Simulation summary

[DFT (r2SCAN)] Cr2V2C3(130) surface in Cmcm, #63, non-spin-polarized: WF = 4.4 eV
[DFT (r2SCAN)] Ti35Mg in P-6m2, #187: mass density = 4.51 g/cc, energy above the convex hull of competing phases = 37 meV per atom, cohesive energy = 4.57 eV/atom, Fermi-level density of states = 0.82 per eV per atom
[DFT (r2SCAN)] Nb4TaC4 in I4/m, #87, Se interstitial (remark: with one C atom pushed out of its site): partial atomic volume of a single added Se atom = 18.5 Å³
[r2SCAN+rVV10] InPtMg in F-43m, #216: B0 = 96 GPa
[DFT (r2SCAN)] CuAu-ordered Ga0.5Al0.5As in P-4m2, #115: mean atomic volume = 23 Å³ per atom
[DFT (r2SCAN)] InBiBa4O8 in Cmmm, #65: mass density = 6.88 g/cc, energy above the convex hull of competing phases = -54 meV per atom, cohesive energy = 4.91 eV/atom
[r2SCANh] AgBSe2 in I-42d, #122: computed band gap = 2.7 eV
[r2SCAN+rVV10] Zr4O5N2 in I4cm, #108: formation energy from the elements = -3.2 eV/atom
[DD-r2SCANH with spin-orbit coupling] Al2SiTe in I-42d, #122: computed band gap = 1.6 eV
[r2SCAN+rVV10] Dy5GeSe4 in I4/m, #87: mean atomic volume = 24 Å³ per atom
[DFT (r2SCAN)] SrP2 in P2_1/c, #14: computed minimum direct band gap = 1.28 eV [experiment: smallest direct gap 1.5 eV (UV-vis spectroscopy)]
[r2SCAN+rVV10] Nb12PbSe16 in P-1, #2: formation energy from the elements = -1.0 eV/atom
[DFT (r2SCAN)] PdTi5 in Cmmm, #65: shear modulus μ = 46 GPa, elastic modulus = 122 GPa
[hybrid DFT (HSE06)] Re6TlSe8Cl3 in P-1, #2: computed minimum direct band gap = 2.16 eV
[r2SCAN+rVV10] rhombohedral BiAgSe2, non-spin-polarized: mass density = 8.08 g/cc, cohesive energy = 3.11 eV/atom [experiment: BiAgSe2 (P-3m1): density 7.95 g/cm³ (300 K, X-ray density)]
[DFT (r2SCAN)] CaGaO2Cl in C2/m: electronic part of the relative permittivity at the r²SCAN level = 3.21